Calculated properties

Compound, Symmetry, System, Method, Remark, Result, observed
ordered InP0.4As0.2Sb0.4, "Cm, monoclinic", "(010) slab, 8.7 Å slab", PET-OMat-S (machine-learned potential), -, surface energy σ 0.41 J/m², -
CoNi, "R-3m, rhombohedral", -, DFT (PBEsol), -, net spin moment 1.12 μB per atom, "Co0.5Ni0.5 (alloy, Fm-3m): saturation moment per atom 1.14 μB"
ordered Sn0.4Si0.1Ge0.5, "R3m, rhombohedral", -, GFN1-xTB (tight binding), -, bulk modulus 59 GPa, -
VNbN2, Cmc21, "(110) surface, 3.9 Å film", DFT (LDA), -, vacuum work function 3.29 eV, -
ordered SnS0.5Se0.5, "Pmn2_1, orthorhombic", -, hybrid DFT (HSE06), -, computed energy band gap 1.15 eV, -
GeSc2Te4, I-4m2, "(100) surface, 11.7 Å film", DFT (PBEsol), -, surface energy σ 0.30 J/m², -
ordered GaP0.5As0.5, "P3m1, trigonal", "In at the Ga position (In_Ga) (site 1 of 6), 1-in-18 replacement", PET-OMat-S (machine-learned potential), -, substitution energy E_sub 0.47 eV, -
PbZrS3, Pnma, "(010) surface, 5.6 Å film", HSE06@PBE, -, E_vac − E_CBM 3.47 eV, -
CMoNTi, "P3m1, trigonal", -, DFT (PBEsol), -, unit-cell parameter a 2.905 Å; lattice parameter c 10.97 Å, -
MnSb, -, "(11-20)-oriented film, thickness t ≈ 8 Å", DFT (PBEsol), -, net spin moment 1.59 μB per atom, -
ordered GaAl0.5In0.5O3, "R3, rhombohedral", "Zn at the Ga position (Zn_Ga) (site 1 of 2), 1-in-8 replacement", DFT (PBE), doubtful, total magnetic moment per cell 1 Bohr magnetons, -
rock-salt CdS, Fm-3m, "Zn substituting for Cd, 1 in 16", DFT (PBEsol), -, unit-cell parameter a 5.393 Å; average of the 6 shortest interatomic distances from the doping site 2.625 Å; relative variation of the volume per atom -0.659 %, -
ordered CdSe0.75S0.25, "P-43m, cubic", -, HSE06@PBE, -, computed largest spacing between adjacent energy levels near the Fermi level 1.363 eV; computed occupied-unoccupied gap 1.363 eV, -
ordered Rb0.5K0.5H, "R-3m, rhombohedral", "Na at the K position (Na_K), 1-in-7 replacement", DFT (PBE), -, unit-cell parameter a 4.097 Å; lattice parameter c 20.14 Å; average of the 6 shortest interatomic distances from the doping site 2.709 Å; relative variation of the volume per atom -2.647 %, -
millerite (NiS), -, "(11-20) slab, 4.7 Å slab", DFT (PBEsol), -, surface energy σ 0.88 J/m², -
ordered Hf0.5Ti0.5Si, -, "(010)-oriented film, approximately 10 Å thick, indexed in the ordered unit cell, with Ta on the outermost Hf sites", DFT (PBEsol), -, net spin moment 0.02 μB per atom, -
B2NP, "P3m1, trigonal", "(11-20) slab, 8.7 Å slab", PET-OMAD-S (machine-learned potential), -, surface energy σ 0.18 J/m², -
face-centered cubic Zn, -, -, DFT (PBE), -, average volume per atom 15.2 Å³/atom, Zn (P63/mmc): volume 15.21 Å³/atom (diffraction)
SnSi3GeC5, C2221, -, DFT (r2SCAN), -, formation energy from the elements 0.06 eV per atom, -
CdAl4, R-3m, -, DFT (PBE), -, average volume per atom 18.0 Å³/atom, -
O4SiTi, "Cmmm, orthorhombic", "(010) slab, 6.2 Å slab", PBE+U, -, computed energy band gap 1.95 eV, -
Ag2CuSn, "Pm, monoclinic", "(010) slab, 11.5 Å slab", MACE-MPA-0 (machine-learned potential), -, surface energy σ 0.61 J/m², -
CoIn9KNi, "P-6m2, hexagonal", -, MACE-MPA-0 (machine-learned potential), -, bulk modulus 40 GPa, -
NiPdGe2, Pmn21, "(010) surface, 11.3 Å film", DFT (PBE), -, vacuum work function 4.56 eV, -